Simulation summary

PbFeO2 (P4/mmm) by DFT-LDA -> V/N 13.1 Å3/atom
cubic perovskite CsSrF3 by DFT (PBE) (remark: doubtful) -> softest optical mode frequency at q = 0 (negative if unstable) 68.68 cm-1
BaSrHf2O6 (P4/mmm), +3.6% shear strain between [110] and [001] by DFT (r2SCAN) -> energy relative to the unstrained structure 5.383 meV atom⁻¹, shear stress 3.400 GPa
tetragonal ZrTi3NbN5 (I4mm, No. 107), (001) plane strained biaxially by +3% by DFT (r2SCAN) -> DOS within ~0.2 eV of E_F 0.459 states/eV per atom, energy relative to the unstrained structure 33.94 meV atom⁻¹, mean in-plane stress σ_∥ (positive = tensile) 16.36 GPa
wurtzite GaN, (11-20) plane strained biaxially by -1.5% by PET-MAD-S 1.6 (machine-learned potential) -> V/N 11.1 Å3/atom; vs measured: unstrained GaN (P63mc): volume = 11.52 Å³/atom (diffraction)
PbHgSe2, sheet, -1.5% biaxial strain in its plane by DFT-LDA (remark: doubtful) -> ionization energy 5.45 eV
triclinic Al2Ga4P3As3 (P1, No. 1), uniaxially strained by -3% along [010] by HSEsol -> calculated E_g^dir 2.114 eV
rhombohedral MnO (R-3m, No. 166), uniaxially strained by +1% along [11-20] by DFT (PBEsol) -> V/N 10.4 Å3/atom; vs measured: unstrained MnO (Fm-3m): volume = 10.97 Å³/atom (diffraction)